IrPt2CoAl4 in Cmmm by r2SCAN meta-GGA → calculated Eg 0.00 eV
tetragonal AuSn₅Sb₄ (gold tin antimonide) in I4/mmm, No. 139 by r2SCAN meta-GGA → calculated Eg 0.00 eV
rhombohedral copper(II) hexafluorozirconate in R-3, No. 148 by mBEEF → calculated Eg 0.00 eV
monoclinic AgCd₂AlSe₄ (silver cadmium aluminum selenide) in Cm, No. 8, uniaxial strain ε = -1.5% along [100] by HSE06 hybrid DFT → calculated Eg 1.26 eV
monoclinic In₂GaTeSe₂ in Cm, No. 8, uniaxial strain ε = -3% along [100] by HSE06+D3 → calculated Eg 1.34 eV
trigonal Cs₂Li₄ReO₆ (cesium lithium rhenium oxide) in P-3m1, No. 164, in the unit cell of Cs₂Li₄UO₆ by HSE06 hybrid DFT → calculated Eg 1.30 eV
orthorhombic Al₂Te₅ (aluminum telluride) in Cmc2₁, No. 36, in the unit cell of In₂Te₅ by DFT-LDA → calculated Eg 0.88 eV
In4GaAs5 in R-3m by HSE06 hybrid DFT → calculated Eg 0.00 eV; vs experiment: In0.8Ga0.2As (alloy, zinc blende, F-43m): band gap = 0.55 eV (film, 77 K, photoluminescence)
RaPdCl6 in R-3m by HSE06 hybrid DFT → calculated Eg 2.07 eV
triclinic C₁₄H₁₄N₄O₄ in P-1, No. 2, at a pressure of 1 GPa by MS1 → calculated Eg 2.18 eV
monoclinic SrPb₅Te₆ (strontium lead telluride) in C2/m, No. 12, +3% biaxial (001) strain at constant perpendicular cell length by HSE06 hybrid DFT → calculated Eg 1.55 eV
trigonal Mg₄SnSiO₈ in P3m1, No. 156 by DD-r²SCANH → calculated Eg 6.56 eV
monoclinic Co-Mn-Fe compound Co₆Mn₅Fe in C2/m, No. 12 by DFT (PBEsol) (remark: doubtful) → calculated Eg 0.00 eV
Rb3KCu2Sb2 in Pm, -2.4% uniaxial strain along [100] by r2SCAN meta-GGA → calculated Eg 1.37 eV
monoclinic TiV₃O₈ (titanium vanadium oxide) in Pm, No. 6, [100], [010] shear strain component = +3.6% by HSEsol → calculated Eg 2.03 eV
hexagonal Ni₂SnSb (nickel tin antimonide) in P-6m2, No. 187, (11-20)-plane biaxial strain: +0.75% by r2SCAN meta-GGA → calculated Eg 0.00 eV
tetragonal HfNb₃N₂ (hafnium niobium nitride) in P4mm, No. 99 by HSE06 hybrid DFT → calculated Eg 0.00 eV
Ru7Ir in I4/mmm by DFT (PBEsol) → calculated Eg 0.00 eV
cubic ScIrCoGe (scandium iridium cobalt germanide) in F-43m, No. 216, at a pressure of 15 GPa by LAK → calculated Eg 0.00 eV
monoclinic TiSiGe in P2/c, No. 13 by DFT (PBEsol) → calculated Eg 0.00 eV
monoclinic tritin tetroxide in P2₁/c, No. 14 by B3LYP → calculated Eg 3.06 eV; vs experiment: Sn3O4 (P21/c): band gap = 2.46 eV (powder, nanostructure, UV-vis diffuse reflectance)
orthorhombic Mo-Pt compound MoPt₂ in Immm, No. 71, at a pressure of 8 GPa by HSE12s → calculated Eg 0.00 eV
orthorhombic tin monosulfide in Pnma, No. 62, (001)-plane biaxial strain: +0.8% by r2SCAN meta-GGA → calculated Eg 1.22 eV; vs experiment: unstrained SnS (orthorhombic, Pnma): band gap = 1.09 eV (300 K, direct)
monoclinic C₇H₁₂Cl₆N₆O₆ in C2, No. 5, at a pressure of 3 GPa by HSE06+D3(BJ) → calculated Eg 5.33 eV